{"formula": "TaTiSb", "sg": "I4/mmm, no. 139", "case": "+3.6% [001]/[110] shear strain", "xc": "hybrid DFT (HSE06)", "lowest optical phonon at the zone centre (negative if imaginary) [cm⁻¹]": 97.90}
{"formula": "Cd3Hg2S3Te2", "sg": "R3m, no. 160", "xc": "DFT (PBEsol)", "lowest optical phonon at the zone centre (negative if imaginary) [cm⁻¹]": 16.38}
{"formula": "SnCd4GeO8", "sg": "C2/m, no. 12", "xc": "hybrid DFT (HSE06)", "lowest optical phonon at the zone centre (negative if imaginary) [cm⁻¹]": 65.58}
{"formula": "In2ScTe2S2", "sg": "Cm, no. 8", "xc": "DFT (r2SCAN)", "lowest optical phonon at the zone centre (negative if imaginary) [cm⁻¹]": 17.16}
{"formula": "AlIn5N6", "sg": "Cmmm, no. 65", "xc": "DFT (r2SCAN)", "lowest optical phonon at the zone centre (negative if imaginary) [cm⁻¹]": -247.1}
{"formula": "cubic Heusler GaMn3", "xc": "optB86b-vdW", "lowest optical phonon at the zone centre (negative if imaginary) [cm⁻¹]": 126.4}
{"formula": "Cu2BeBr4", "sg": "I-42m, no. 121", "xc": "PET-OMAD-S (machine-learned potential)", "lowest optical phonon at the zone centre (negative if imaginary) [cm⁻¹]": 52.90}
{"formula": "GeTiO4", "sg": "Cc, no. 9", "xc": "DFT (PBEsol)", "lowest optical phonon at the zone centre (negative if imaginary) [cm⁻¹]": 13.44}
{"formula": "Li6YLuP4", "sg": "C2/m", "xc": "DFT (PBEsol)", "lowest optical phonon at the zone centre (negative if imaginary) [cm⁻¹]": 96.53}
{"formula": "Pb3InLa6", "sg": "Pmm2, no. 25", "xc": "PET-MAD-S 1.6 (machine-learned potential)", "lowest optical phonon at the zone centre (negative if imaginary) [cm⁻¹]": 28.60}
{"formula": "Pb5S4Te", "sg": "R-3m, no. 166", "case": "+2% biaxial strain in (11-20), no Poisson relaxation", "xc": "PET-OMat-S (machine-learned potential)", "lowest optical phonon at the zone centre (negative if imaginary) [cm⁻¹]": -54.91}
{"formula": "SnSi3Ge4", "sg": "P3m1, no. 156", "case": "pressurized to 1 GPa", "xc": "DFT (PBEsol)", "lowest optical phonon at the zone centre (negative if imaginary) [cm⁻¹]": 43.02}
{"formula": "Zr2BiNaO6", "sg": "R3, no. 146", "xc": "DFT (PBEsol)", "lowest optical phonon at the zone centre (negative if imaginary) [cm⁻¹]": 113.8, "mean electronic relative permittivity": 5.270, "long-wavelength refractive index (mean over directions)": 2.296, "birefringence (extraordinary less ordinary index)": -0.103}
{"formula": "CuAu-type InMg", "xc": "DFT (PBEsol)", "lowest optical phonon at the zone centre (negative if imaginary) [cm⁻¹]": 136.2}
{"formula": "AlGa3AsSb3", "sg": "Pmm2, no. 25", "case": "(100) biaxial strain, ε = +1.2%", "xc": "SevenNet-0 (machine-learned potential)", "lowest optical phonon at the zone centre (negative if imaginary) [cm⁻¹]": 50.57}
{"formula": "CdMgO2", "sg": "R3m, no. 160", "xc": "DFT-LDA", "lowest optical phonon at the zone centre (negative if imaginary) [cm⁻¹]": 84.24}
{"formula": "NaN3", "sg": "I4/mcm", "xc": "DFT (r2SCAN)", "lowest optical phonon at the zone centre (negative if imaginary) [cm⁻¹]": 126.0, "mean electronic relative permittivity": 2.704, "long-wavelength refractive index (mean over directions)": 1.645, "birefringence (extraordinary less ordinary index)": -0.295, "experiment": "NaN3 (R-3m): electronic permittivity = 2.2, refractive index = 1.38 (in the basal plane), size of the birefringence = 0.36 (at 589 nm)"}
{"formula": "BiAgCa", "sg": "P63mc, no. 186", "xc": "DFT-LDA", "lowest optical phonon at the zone centre (negative if imaginary) [cm⁻¹]": 59.12}
{"formula": "Nb3TaAs2P2", "sg": "Cm, no. 8", "xc": "N12", "lowest optical phonon at the zone centre (negative if imaginary) [cm⁻¹]": 140.4}
{"formula": "Cu8Ru", "sg": "I4/mmm, no. 139", "xc": "DFT (r2SCAN)", "lowest optical phonon at the zone centre (negative if imaginary) [cm⁻¹]": 141.6}
{"formula": "Ga4Te3Se", "sg": "Pm, no. 6", "case": "+1.5% [100]/[010] shear strain", "xc": "r2SCAN+D3(BJ)", "lowest optical phonon at the zone centre (negative if imaginary) [cm⁻¹]": 49.60}
{"formula": "2H-AlCuO2", "sg": "P63/mmc, no. 194", "case": "(11-20) biaxial strain, ε = -3.6%", "xc": "r2SCAN+D3(BJ)-ATM", "lowest optical phonon at the zone centre (negative if imaginary) [cm⁻¹]": 44.61, "mean electronic relative permittivity": 5.332, "long-wavelength refractive index (mean over directions)": 2.309, "experiment": "unstrained AlCuO2 (R-3m): electronic permittivity = 3.6 (single crystal, along c, refractive index from interference fringes)"}
{"formula": "Cd2Zn3S2Se3", "sg": "R3m", "case": "+2% biaxial strain in the (11-20) plane", "xc": "DFT (PBEsol)", "lowest optical phonon at the zone centre (negative if imaginary) [cm⁻¹]": 30.95}
{"formula": "Ag2IrPd5", "sg": "P2/m, no. 10", "xc": "hybrid DFT (HSE06)", "lowest optical phonon at the zone centre (negative if imaginary) [cm⁻¹]": 56.61}